Calculated properties

compound & symmetry & case & theory & remark & result & experiment \\
\hline
Rh5Cu & P4/mmm & (101) face, film thickness 5.2 Å & HSE06 hybrid DFT & - & work function φ 4.8 eV & - \\
Mg3Au2Zn2 & Cmmm & - & PET-MAD-S 1.6 (machine-learned potential) & without LO-TO splitting & highest-frequency Γ mode without LO–TO splitting 290 1/cm & - \\
MgSnN2 & I-42d & (110) face, film thickness 6.8 Å & HSE06 hybrid DFT & - & calculated direct gap Eg,dir 1.992 eV & bulk MgSnN2 (alloy, Fm-3m): band gap 2.3 eV \\
CaAuAs & P-6m2 & - & MACE-MPA-0 (machine-learned potential) & - & Voigt–Reuss–Hill shear modulus 24.70 GPa; Young's modulus (Voigt–Reuss–Hill average) 64.55 GPa; elastic constant C11 131.0 GPa; elastic constant C12 72.83 GPa; elastic constant C13 24.54 GPa; elastic constant C33 58.97 GPa & - \\
MgNi4Ga3 & R-3m & (10-10) face, film thickness 5.9 Å & DFT-LDA & doubtful: it includes the strain energy of another functional's geometry & E_surf 1.9 J/m^2 & - \\
CaZrMn4Si4 & P4/mmm & Sc_Zr defect, 1/4 substitution & r2SCAN meta-GGA & - & unit-cell edge length a 3.825 angstrom; cell parameter along the c axis 10.52 angstrom; ⟨d⟩ from the doped site to its 16 NNs 3.074 angstrom; atomic volume change ΔΩ/Ω0 0.287 % & - \\
I & C2 & Te_I defect (site 3 of 4), 1/24 substitution & PET-OMat-S+D3(BJ) (machine-learned potential) & - & substitutional energy 0.6 eV & - \\
ordered Zr0.25Ti0.75Se2 & - & isolated sheet & vdW-DF3-opt2 & - & electron affinity (EA) 5.5 eV & - \\
Cu2HfSe3 & P21/m & - & r2SCAN meta-GGA & - & optical absorption threshold at 10 per micron 1.876 eV; optical reflectance for 589 nm light 38.30 %; refractive index at 589 nm 3.993; extinction coefficient k at 589 nm 0.977; refractive index at 193 nm 2.114; extinction coefficient k at 193 nm 1.617 & - \\
Mn2SCl2 & C2/m & - & HSE06 hybrid DFT & - & calculated largest gap near EF 3.853 eV; calculated highest occupied to lowest unoccupied eigenvalue gap 3.853 eV; largest atomic spin magnetic moment 4.507 Bohr magnetons & - \\
Cr4NiGaS8 & I-4m2 & V_S[0] defect (next to 3 Cr and 1 Ni), simulation box of 28 atoms & r2SCAN+rVV10 & doubtful: the cells may be in different spin or electronic states, so their differences needn't come from the stated change & mean density of states in a window of roughly ±0.4 eV centred on EF 0.236 states/eV per atom; spin polarisation in the vicinity of the Fermi level 84.14 % & - \\
Mg15Rh3Cu2Hg & C2/m & - & PET-OMAD-S (machine-learned potential) & - & volume per atom 19 Å³/atom & - \\